Calculated properties

formula & space group & case & measured & functional & remark & result \\
\hline
ordered In0.5Al0.5N & P3m1 & under an applied pressure of 5 GPa & - & DFT-PBEsol & - & atomic volume 12.5 Å³/atom \\
Mn2IrCo & C2/m & at 7.5 GPa & - & DFT-r2SCAN & not the ground state & magnetization M 1.12 μB per atom \\
InF3 & Pm-3m & - & InF3 (R-3c): band gap = 8.2 eV & GW (G0W0@PBE) & - & calculated bandgap energy 7.05 eV \\
NaTl-type LiZn & Fd-3m & - & - & DFT (LDA) & - & average DOS within approximately ±0.2 eV of the Fermi level 0.286 states/eV per atom; Fermi-surface average of vF 10.60 10⁵ m/s \\
NbMn2 & P63/mmc & -0.5% uniaxial strain along [11-20] & - & DFT-PBE & - & magnetization M 0.23 μB per atom \\
cubic calcium titanium trioxide & - & - & CaTiO3 (perovskite, Pnma): band gap = 3.5 eV (approximate) & optB86b-vdW & - & calculated bandgap energy 1.87 eV \\
RhCo3 & P21/m & -1.5% biaxial strain in the (100) plane & - & SevenNet-l3i5 (machine-learned potential) & - & atomic volume 11.8 Å³/atom \\
GaBO2S & Ima2 & - & - & PBE+D3(BJ) & doubtful: it includes the strain energy of another functional's geometry & E_form -1.52 eV atom⁻¹ \\
YTaO4 & P21 & +1.12% shear strain between [001] and [010] & unstrained YTaO4 (C2/c): optical gap = 5.0 eV (single crystal, absorption edge from Tauc plots of polarized transmittance) & PBE0@PBE & - & calculated lowest direct band-gap energy E_dir 5.938 eV \\
YSc2InN4 & Pmm2 & -1% (001) biaxial strain & - & DFT-PBEsol & - & a 3.237 Å; b 4.581 Å; c-axis lattice parameter 6.564 Å; mass density 5.965 g/cm^3; average nearest-neighbor distance ⟨dNN⟩ 2.249 Å; shortest center-to-vertex distance in the Y coordination polyhedron 2.295 Å \\
SnO & - & sheet & - & DFT-PBEsol & - & calculated bandgap energy 2.99 eV \\
KLaO2 & R-3m & +3.6% (10-10) biaxial strain & - & TASK & - & hole effective mass mh* harmonically averaged over directions 1.666 m_0 \\
ZrPtS2Se2 & C2/m & -0.5% (100) biaxial strain & - & PBE+D3(BJ) & - & longest Se–neighbour distance in the first coordination sphere 2.683 Å; strain perpendicular to the (100) plane 0.454 % \\
MgZn2O3 & Cm & - & MgZn2O3 (alloy, P63mc): band gap = 3.99 eV (film, optical transmission) & DFT-PBE & - & calculated bandgap energy 1.35 eV \\
Pt3Se4Te2 & C2/m & under an applied pressure of 1.5 GPa & - & DFT (LDA) & doubtful & average DOS within approximately ±0.2 eV of the Fermi level 0.310 states/eV per atom \\
Nb2RhCoAl4 & R-3m & under an applied pressure of 12 GPa & - & WC & - & maximum spin magnetic moment on a single atom 1.208 μ_B \\